First-principles data

Formula	Space group	Case	measured	Theory	Result
CoIrNi2CuAl5	Pm	-	-	revTPSS	average DOS within approximately ±0.2 eV of the Fermi level 0.348 states/eV per atom; near-EF spin polarization 2.49 %; maximum site-projected spin moment 0.404 μ_B
Cd4Sb2O	I4/mmm	-	-	PBEsol	average DOS within approximately ±0.2 eV of the Fermi level 0.265 states/eV per atom
Ru2Cu	I4/mcm	in the unit cell of Co2Cu	-	LDA	average DOS within approximately ±0.2 eV of the Fermi level 1.056 states/eV per atom
NbWS2Se2	-	sheet, biaxial in-plane strain ε = -1.5%	-	RPBE	average DOS within approximately ±0.2 eV of the Fermi level 0.584 states/eV per atom
Ti2WNiSi4	Pm	-2.4% equibiaxial strain in (001)	-	PBE	average DOS within approximately ±0.2 eV of the Fermi level 0.404 states/eV per atom
NbMoS3Se	P3m1	+2.4% equibiaxial strain in (10-10)	-	r2SCAN+rVV10	average DOS within approximately ±0.2 eV of the Fermi level 0.455 states/eV per atom
ZrTiTe4	P-3m1	-	-	LDA (VWN)	average DOS within approximately ±0.2 eV of the Fermi level 0.423 states/eV per atom
Co2Pd	Cmcm	treated as non-magnetic	-	LDA	average DOS within approximately ±0.2 eV of the Fermi level 2.859 states/eV per atom
α-Ti	P63/mmc	-	-	LAK	average DOS within approximately ±0.2 eV of the Fermi level 0.848 states/eV per atom
rock salt GdN	-	at 4 GPa	GdN (Fm-3m): ordered moment = 7 μB (film, 79.4 nm, for Gd, SQUID saturation magnetisation)	WC	average DOS within approximately ±0.2 eV of the Fermi level 0.069 states/eV per atom; near-EF spin polarization 61.52 %; maximum site-projected spin moment 6.949 μ_B
InGaNSb	P3m1	+0.5% equibiaxial strain in (0001)	-	PBEsol	average DOS within approximately ±0.2 eV of the Fermi level 0.210 states/eV per atom; strain energy 0.356 meV per atom; mean in-plane stress σ∥ (positive = tensile) 0.631 GPa
NbTiN2	P-6m2	-	-	LDA (VWN)	average DOS within approximately ±0.2 eV of the Fermi level 0.454 states/eV per atom; Fermi-surface average of vF 3.731 10⁵ m/s